{"formula": "orthorhombic Na3Yb2(BO3)3", "sg": "#38", "xc": "HSE", "calculated band gap [eV]": 4.0}
{"formula": "TaTeBr9", "sg": "P21/m", "xc": "HSE", "calculated band gap [eV]": 2.8}
{"formula": "orthorhombic La6GeN4", "sg": "#63", "xc": "HSE", "calculated band gap [eV]": 0.0}
{"formula": "rhombohedral Hg3SbBr", "sg": "#167", "xc": "r2SCAN+rVV10", "calculated band gap [eV]": 0.0}
{"formula": "rhombohedral K6HfF12", "sg": "#148", "xc": "HSE", "calculated band gap [eV]": 0.0}
{"formula": "monoclinic FrClF4", "sg": "#15", "xc": "HSE", "calculated band gap [eV]": 5.7}
{"formula": "monoclinic Li4PN3", "sg": "#9", "xc": "HSE", "calculated band gap [eV]": 3.5}
{"formula": "Ba6Bi2PS", "sg": "P21/c", "xc": "r2SCAN+rVV10", "calculated band gap [eV]": 0.0}
{"formula": "C8H15NO6", "sg": "P21", "xc": "HSE", "calculated band gap [eV]": 6.4}
{"formula": "orthorhombic AgCoPtO4", "sg": "#74", "xc": "HSE", "calculated band gap [eV]": 2.4}
{"formula": "rhombohedral MoMnFe", "sg": "#166", "xc": "r²SCAN", "calculated band gap [eV]": 0.0}
{"formula": "triclinic RhP3O9", "sg": "#2", "xc": "HSE", "calculated band gap [eV]": 4.1}
{"formula": "tetragonal CaCu2AlS4", "sg": "#121", "xc": "r²SCAN", "calculated band gap [eV]": 0.0}
{"formula": "monoclinic chromium tetraphosphide", "sg": "#15", "xc": "HSE", "calculated band gap [eV]": 0.0}
{"formula": "rhombohedral NdH2Br", "sg": "#166", "xc": "HSE", "remark": "4f levels left out", "calculated band gap [eV]": 2.5}
{"formula": "orthorhombic La4SnSe2S", "sg": "#74", "xc": "r2SCAN+rVV10", "calculated band gap [eV]": 0.0}
{"formula": "monoclinic Mn3Ga2Br8", "sg": "#12", "xc": "HSE", "calculated band gap [eV]": 3.8}
{"formula": "orthorhombic CsHPo", "sg": "#38", "xc": "HSE", "calculated band gap [eV]": 0.0}
{"formula": "hexagonal SrRh6Bi4", "sg": "#187", "xc": "r²SCAN", "calculated band gap [eV]": 0.0}
{"formula": "Pb2Bi2Te4S", "sg": "P-3m1", "xc": "HSE", "calculated band gap [eV]": 1.0}
{"formula": "orthorhombic MgHf2O5", "sg": "#63", "xc": "HSE", "calculated band gap [eV]": 6.5}
{"formula": "monoclinic Ca2NpVO6", "sg": "#14", "xc": "r²SCAN", "calculated band gap [eV]": 0.2}
{"formula": "monoclinic Ca2H3B5O11", "sg": "#5", "xc": "r²SCAN", "calculated band gap [eV]": 6.2}
{"formula": "monoclinic Ca11Fe2N10", "sg": "#8", "xc": "HSE", "calculated band gap [eV]": 1.6}
{"formula": "pyrochlore neodymium tin oxide", "experimental value": "band gap 3.5 eV (pyrochlore)", "xc": "HSE", "remark": "4f levels left out", "calculated band gap [eV]": 4.5}
{"formula": "orthorhombic Rb2NpO3", "sg": "#36", "xc": "HSE", "calculated band gap [eV]": 2.6}
{"formula": "monoclinic C4H8GeO8", "sg": "#14", "xc": "HSE", "calculated band gap [eV]": 6.9}
{"formula": "tetragonal Cs2PBr5", "sg": "#107", "xc": "HSE", "calculated band gap [eV]": 3.1}
{"formula": "monoclinic Pd5Au", "sg": "#12", "xc": "r²SCAN", "calculated band gap [eV]": 0.0}
{"formula": "monoclinic BaLa2Ti3O10", "sg": "#11", "experimental value": "BaLa2Ti3O10 (C222): band gap 3.33 eV (powder, diffuse reflectance)", "xc": "r²SCAN", "calculated band gap [eV]": 2.8}
{"formula": "MgGa2SiAs4", "sg": "I-42m", "xc": "r²SCAN", "calculated band gap [eV]": 1.2}
{"formula": "triclinic C10H8FNO4", "sg": "#2", "xc": "HSE", "calculated band gap [eV]": 2.4}